Calculated properties

Cd₂AsCl in No. 156 by PBE => volume per atom 30.8 Å³/atom
Ga₂AlP₂As in No. 156 by MACE-MPA-0 (machine-learned potential) => volume per atom 21.7 Å³/atom
RhF3 in R-3c by PET-MAD-S 1.6 (machine-learned potential) => volume per atom 11.7 Å³/atom [measured: volume 11.64 Å³/atom (diffraction)]
ordered Ta₀.₅Nb₀.₅ in No. 221 by PBEsol => volume per atom 17.6 Å³/atom
ilmenite-type lithium tantalate by PBE => volume per atom 11.5 Å³/atom [measured: LiTaO3 (R3c): volume 10.57 Å³/atom (293 K, diffraction)]
SbI₃Cl₂F₆ in No. 2 by LDA => volume per atom 20.5 Å³/atom
CoNi4Si10 in C2/m by MACE-MPA-0 (machine-learned potential) => volume per atom 13.3 Å³/atom
HfS3 in P21/m by LDA => volume per atom 19.2 Å³/atom